## Pb2Lu2O5 in P21/m
DFT-HSE06 results
net magnetic moment μ: 0.00 Bohr magnetons per atom

## Na2Ti2TeO8 in C2/m
r2SCAN+rVV10 results
elastic shear modulus: 29 GPa
Young's modulus: 78 GPa

## Na2NiO3 in P-1
the learned potential PET-OMATPES, at its own relaxed structure and not DFT's results
equilibrium volume predicted by a machine-learned interatomic potential: 11.62 Å^3/atom
MLIP formation energy of the MLIP-relaxed structure: -1.277 eV atom⁻¹
energy above the hull after geometry optimization with a machine-learning force field alone: 110 meV per atom

## Mg3Zr4In13 in P4/m
DFT-r2SCAN results
elastic shear modulus: 25 GPa
Young's modulus: 67 GPa

## Mg2ScRuO6 in R3
DFT-r2SCAN results
V/N: 10.7 Å^3/atom

## MgCd in R-3m
DFT-r2SCAN results
V/N: 21.7 Å^3/atom
measured: MgCd (Pmma): volume = 21.31 Å³/atom (diffraction)

## defect chalcopyrite CdIn2Te4 in I-4
r2SCAN with spin-orbit coupling results
spin-orbit split-off energy Δ_SO (r2SCAN): 0.802 eV
VB-edge spin splitting Δ_v from r2SCAN: 2 meV
r2SCAN-calculated Rashba SOC parameter α of the VB edge: 0.20 eV Å
conduction-band-edge spin splitting calculated with r²SCAN: 2 meV
r²SCAN conduction-band-edge Rashba constant: 0.22 eV Å

## FeAlO2F2 in I4_1md
r2SCAN+rVV10 results
ΔE_f: -2.76 eV atom⁻¹